Simulation summary

Within r²SCAN, orthorhombic As₂LaPd (space group Cmcm) is found to have a real part of the dielectric function at 633 nm of 3.5 and a dielectric loss factor ε″ at 633 nm wavelength of 16.
Within r2SCAN+rVV10, rhombohedral Ag₂Cl₆RuTl (space group R3̄) is found to have a magnitude of the Ru quadrupole coupling constant of 197 MHz, a frequency of the uppermost Ru NQR line of 58.9 MHz, a principal EFG component V_zz at the Cl site of 12.3 ×10²¹ V/m², a quadrupole asymmetry parameter for chlorine of 0.12, a magnitude of the Cl quadrupole coupling constant of 24.3 MHz and a frequency of the uppermost Cl NQR line of 12.2 MHz.
Tb5NiPb3 (space group P63/mcm) was studied in r²SCAN (remark: metallic, and in good metals electrons carry most of the heat), where its bulk modulus divided by modulus of rigidity equals 1.80, its speed of longitudinal sound waves equals 3.32 km s⁻¹, its v_t equals 1.87 km s⁻¹, its mean sound speed equals 2.08 km s⁻¹, its θ_Debye equals 207 K and its lower limit of lattice thermal conductivity equals 0.44 W/(m K).
As measured, InP (P63mc) has a hole mass of 0.25 m_e (nanostructure, in the basal plane, magneto-photoluminescence up to 29 T). Within r2SCAN+rVV10, WZ InP is found to have a density-of-states mass of conduction electrons of 0.087 m₀, an effective DOS N_c (T = 300 K) of 6.4e+17 cm⁻³, an energy separation to the next conduction band of 0.35 eV, an effective mass (holes) of 0.70 m₀, a hole DOS mass m_dh of 1.1 m₀ and a N_v at 300 K of 2.9e+19 cm⁻³.
Within r2SCAN+rVV10, K3LuAs2 (space group Ibam) is found to have a formation enthalpy of -0.87 eV per atom.
Within r²SCAN, trigonal AgO₆Te₂ (space group P3̄1m) is found to have a volume per atom of 14.3 Å^3/atom.
Within r²SCAN, Y2ScB6 (space group Pbam) is found to have a n(Y 4d) per atom summed over filled states of 2.0, a band center ε_4d − E_F of occupied Y states of -3.05 eV, a n(Sc 3d) per atom summed over filled states of 1.8, a band center ε_3d − E_F of occupied Sc states of -2.69 eV, a n(B 2p) per atom summed over filled states of 2.5 and a band center ε_2p − E_F of occupied B states of -3.38 eV.
Within r2SCAN+U, triclinic F₆FeRbSb (space group P1) is found to have a magnitude of the Fe spin magnetic moment with spin-orbit coupling of 3.36 μB and a net μ_spin (SOC) of 4.00 μB per formula unit.
Within r²SCAN, Sr3RhIn3Sn2 (space group P-62m) is found to have a worst-axis resistivity scaling figure of merit ρ_0 × λ of 26.7 ×10⁻¹⁶ Ω m².
Within r²SCAN, tetragonal Cd₄MgO₅ (space group I4/mmm) is found to have a theoretical direct band gap of 1.44 eV.
tetragonal Au₂Ta₂V (space group I4/mmm) was studied in r²SCAN, where its imaginary dielectric function ε_2 (interband only) at 0.5 eV equals 40, its imaginary dielectric function ε_2 (interband only) at 0.75 eV equals 33, its imaginary dielectric function ε_2 (interband only) at 1 eV equals 27, its imaginary dielectric function ε_2 (interband only) at 1.25 eV equals 21, its imaginary dielectric function ε_2 (interband only) at 1.5 eV equals 22 and its imaginary dielectric function ε_2 (interband only) at 2 eV equals 21.
Within r2SCAN+U shifted to the HSE06 gap, orthorhombic Ca₂CoO₅Pd (space group Cmc2₁) is found to have a theoretical optical absorption onset relative to E_g of 0.53 eV, a lowest photon energy with direct absorption coefficient α_dir ≥ 10 μm⁻¹ of 2.31 eV, a direct absorption coefficient at 589 nm of 8.7 per μm and an ideal solar conversion efficiency of a 0.5 micron thick PV cell without phonon-assisted absorption of 20.0 %.
monoclinic Br₂Cl₃Pu₂ (space group C2/m) was studied in r2SCAN+rVV10, where its density-of-states mass of conduction electrons equals 12 m₀, its effective DOS N_c (T = 300 K) equals 1e+21 cm⁻³, its separation between the lowest conduction band and the next one of the same spin equals 0.18 eV, its absolute energy difference between the majority- and minority-spin conduction band edges equals 1.31 eV, its effective mass (holes) equals 18 m₀ and its hole DOS mass m_dh equals 15 m₀.
MgZr2Co2 (space group P4/mbm) was studied in r²SCAN, where its unscreened plasma frequency equals 2.39 eV, its v_F,rms equals 1.98 ×10⁵ m/s, its λ × ρ_0 equals 18.6 ×10⁻¹⁶ Ω m², its minimum plasma frequency equals 2.26 eV, its max. plasma freq. equals 2.46 eV and its product of resistivity and electron mean free path along the most favourable axis equals 17.6 ×10⁻¹⁶ Ω m².
cubic MgPtZn₂ (space group Fm3̄m) was studied in r²SCAN, where its average Bader charge of Mg equals 1.62 e, its average Bader charge of Pt equals -1.66 e and its average Bader charge of Zn equals 0.02 e.
tetragonal Br₂CdF₂Tl₂ (space group I4/mmm) was studied in r2SCAN+rVV10, where its n(Br 4p) per atom summed over filled states equals 5.4, its occupied Br 4p band centre relative to the VBM equals -1.72 eV, its n(F 2p) per atom summed over filled states equals 5.7 and its occupied F 2p band centre relative to the VBM equals -3.49 eV.
Within r2SCAN+rVV10, orthorhombic Bi₂Ge₂La₅ (space group Cmce) is found to have an elastic constant C44 of 24.9 GPa, an elastic constant C55 of 29.4 GPa and an elastic constant C66 of 1.4 GPa.
Within r2SCAN+rVV10, monoclinic C₁₈H₁₀S₂ (space group P2₁/c) is found to have a theoretical direct band gap of 2.09 eV.
Within r²SCAN, orthorhombic Al₂As₂Cs₂O₇ (space group Imm2) is found to have a density-of-states mass of conduction electrons of 1.6 m₀, an effective DOS N_c (T = 300 K) of 5.2e+19 cm⁻³, an energy separation to the next conduction band of 0.99 eV, an effective mass (holes) of 4.7 m₀, a hole DOS mass m_dh of 9.6 m₀ and a N_v at 300 K of 7.5e+20 cm⁻³.
tetragonal C₁₂H₂₀S₆ (space group I4₁/a) was studied in r2SCAN+rVV10, where its average Bader charge of C equals -0.08 e, its average Bader charge of H equals 0.03 e and its average Bader charge of S equals 0.06 e.
trigonal CsO₈Re₂Tl (space group P3̄m1) was studied in r2SCAN+rVV10, where its distance between the nearest rhenium and oxygen atoms equals 1.73 Å, its distance between the nearest thallium and oxygen atoms equals 2.78 Å and its distance between the nearest cesium and oxygen atoms equals 3.08 Å.
Within r²SCAN, Y2Ni2Ir (space group C2/c) is found to have a worst-axis resistivity scaling figure of merit ρ_0 × λ of 28.5 ×10⁻¹⁶ Ω m².
Within r²SCAN, tetragonal AlIn₂Y (space group P4/mmm) is found to have an avg. Bader vol. (Y) of 16.6 Å^3, an avg. Bader vol. (In) of 26.1 Å^3 and an avg. Bader vol. (Al) of 22.1 Å^3.
Within HSE06, MnRh5S (space group P4/mmm) is found to have a theoretical E_gap of 0.00 eV.